Computed values

## SbFeO$_{3}$ (space group P4mm, No. 99)
PET-OMat-S (machine-learned potential) results
remark: not the ground state; without LO-TO splitting
ω$_{max}$(Γ): 650 cm-1

## nickel(II) telluride (NiTe), 2D sheet
DFT (PBE) results
near-Fermi-level density of states (DOS, window half-width ≈ 0.2 eV): 1.121 states/eV per atom

## In$_{4}$AlGaS$_{6}$, 2D sheet
DFT (PBEsol) results
remark: doubtful
electron affinity: 4.31 eV

## Zr$_{2}$TiVSi$_{8}$ (space group P2, No. 3)
MACE-MPA-0 (machine-learned potential) results
incompressibility: 149 GPa

## titanium (Ti) (space group P6/mmm, No. 191), pressurized to 4 GPa
PET-OMAD-S (machine-learned potential) results
remark: without LO-TO splitting
ω$_{max}$(Γ): 213 cm-1

## rock-salt HfN (space group Fm-3m)
optB88-vdW results
cell volume per atom: 11.7 Å³/atom
lab value: volume = 11.53 Å³/atom (diffraction)

## CoNiSn (space group P3m1, No. 156)
rSCAN results
near-Fermi-level density of states (DOS, window half-width ≈ 0.2 eV): 0.552 states/eV per atom
spin polarisation of the electronic states near the Fermi level: -29.63 %
largest single-site spin moment (m$_{max}$): 1.339 Bohr magnetons

## ZrPI, 2D sheet, both in-plane lattice constants changed by +3%
HSE06@PBE results
calculated E$_{g}$^dir: 2.814 eV

## Ag3PbP7 (space group P21/m)
r2SCAN meta-GGA results
density: 5.396 g/cm³
nearest-neighbor distance averaged over all atoms: 2.316 Å
length of lattice vector a: 6.459 Å
length of lattice vector b: 11.31 Å
c-axis length: 6.652 Å
conventional unit-cell parameter β: 108.7 deg

## tetragonal LiH$_{2}$N, ε$_{biax}$ = -1.5% in the (110) plane
DFT (PBEsol) results
lowest zone-center optical phonon frequency (negative if imaginary): 107.7 cm-1
one-third of the trace of the high-frequency dielectric tensor: 2.845
n$_{∞}$ (orientational average): 1.687

## ordered LuIn$_{0.5}$Ga$_{0.5}$O$_{3}$ (space group P-3m1, No. 164)
DFT (PBEsol) results
calculated E$_{g}$^dir: 1.118 eV

## tetragonal PbTiO3 (space group P4mm)
MACE-MPA-0+D3(BJ) (machine-learned potential) results
lowest zone-center optical phonon frequency (negative if imaginary): 86.90 cm-1

## wurtzite gallium bismuthide, pressurized to 2 GPa
WC results
near-Fermi-level density of states (DOS, window half-width ≈ 0.2 eV): 0.057 states/eV per atom

## NbMoGe2Si2 (space group F222), -2.25% uniaxial strain along [100]
DFT (PBE) results
cell volume per atom: 15.0 Å³/atom

## zinc telluride (ZnTe), ε$_{biax}$ = -1% in the (001) plane
DFT (PBE) results
remark: doubtful
ε$_{s}$: 11.9
lab value: unstrained ZnTe (zincblende, F-43m): static permittivity = 10.1 (single crystal, clamped)

## GeZr$_{2}$TiO$_{8}$ (space group C222, No. 21)
MACE-MPA-0 (machine-learned potential) results
cell volume per atom: 13.2 Å³/atom